First-principles data

## Pt2P3N (space group P2_1), -3% uniaxial strain along [010]
HSE06 hybrid DFT results
theoretical band-gap energy: 0.72 eV

## Fr2BaSrF6 (space group Fm-3m)
HSE06 hybrid DFT results
theoretical band-gap energy: 7.41 eV

## Ga4N3As (space group P3m1), -1.5% uniaxial strain along [1-100]
MVS results
theoretical band-gap energy: 0.00 eV

## CaCuP (space group P6_3/mmc)
revTPSS results
theoretical band-gap energy: 0.00 eV
experiment: CaCuP (hexagonal, planar Cu-P sheets, P63/mmc): band gap = 0.9 eV (film, optical transmission and reflection)

## hexagonal ZnS, +2.25% shear strain between [0001] and [11-20]
r2SCAN meta-GGA results
theoretical band-gap energy: 2.77 eV
experiment: unstrained ZnS (2H, P63mc): band gap = 3.91 eV (2 K, gap at Gamma)

## KBiF4 (space group I4_1/amd)
HSE12s results
theoretical band-gap energy: 6.10 eV

## Ag2Au2SnPbO4 (space group C2)
HSE06 hybrid DFT results
theoretical band-gap energy: 1.52 eV

## tetragonal SrHfO3, +3% biaxial strain in the (001) plane, other dimensions held
HSE06 hybrid DFT results
theoretical band-gap energy: 5.51 eV
experiment: unstrained SrHfO3 (cubic perovskite, Pm-3m): band gap = 6.1 eV